crystal	symmetry	system	lab value	functional	remark	result
tetragonal ScAlAs2	P4/mmm	-	-	PET-OMat-S (machine-learned potential)	-	elastic constant C44 28.59 GPa; Poisson's ratio (Hill average) 0.275; longitudinal speed of sound in a polycrystal 5.470 km/s; transverse speed of sound in a polycrystal 3.049 km/s; elastic Debye temperature 371.8 K
tetragonal Mn2Ni	I4/mmm	-	-	WC	not the ground state	magnetic moment 0.75 μB/atom
β-Si3N4	P6_3/m	started as P63	formation enthalpy -828 kJ/mol (powder, 298.15 K, fluorine combustion calorimetry)	r2SCAN+D4	doubtful: it includes the strain energy of another functional's geometry	formation energy -1.39 eV/atom
orthorhombic NaCuH2S2	Pccm	-	-	hybrid DFT (HSE06)	-	theoretical band gap 2.98 eV
cubic ZrO2	-	at 16 GPa	-	DFT (PBE)	-	lowest optical phonon at the zone centre (negative if imaginary) 282.7 cm⁻¹
monoclinic MnZnTe2	Cm	-	-	DFT (PBE)	-	largest spin moment on one atom 4.032 μB
orthorhombic MoO3	Pnna	-	MoO3 (Pnma): volume 12.69 Å³/atom (diffraction)	DFT (PBEsol)	-	volume 13.7 Å³/atom
hexagonal TaVN2	P-6	-0.75% uniaxial strain along [1-100]	-	LAK	-	theoretical band gap 0.00 eV
rhombohedral In5Al2P4As3	R3m	-	-	PET-OMat-S (machine-learned potential)	-	lowest optical phonon at the zone centre (negative if imaginary) 28.19 cm⁻¹
Heusler Ni2MnSb	Fm-3m	-	-	PET-OMat-S (machine-learned potential)	without LO-TO splitting	highest zone-center phonon 195 cm-1
Sb2Te2Se	-	2D sheet	-	hybrid DFT (HSE06)	-	ionization potential 5.27 eV
tetragonal CuGa5Se8	P-42m	-	-	DFT (PBEsol)	-	lattice constant a 5.445 Å; lattice constant c 11.06 Å; density 5.285 g/cm³; mean distance to the nearest neighbour 2.415 Å
tetragonal Al2PAs	P-4m2	-	-	PET-OMAD-S+D3(BJ) (machine-learned potential)	-	shear modulus (Hill average) 38.18 GPa; Young's modulus (Hill average) 98.75 GPa; elastic constant C11 140.1 GPa; elastic constant C12 36.70 GPa; elastic constant C13 62.88 GPa; elastic constant C33 111.5 GPa
Li3N	P6/mmm	+3% biaxial strain in the (10-10) plane, other dimensions held	-	PET-MAD-S 1.6 (machine-learned potential)	-	energy relative to the unstrained cell 8.170 meV/atom; mean in-plane stress, positive in tension 3.764 GPa
trigonal HgZn3S2Se2	P3m1	-	-	PBE+D4	-	volume 22.8 Å³/atom
L12 PaIr3	-	+2.4% biaxial strain in the (001) plane	-	DFT (PBEsol)	without LO-TO splitting	highest zone-center phonon 166 cm-1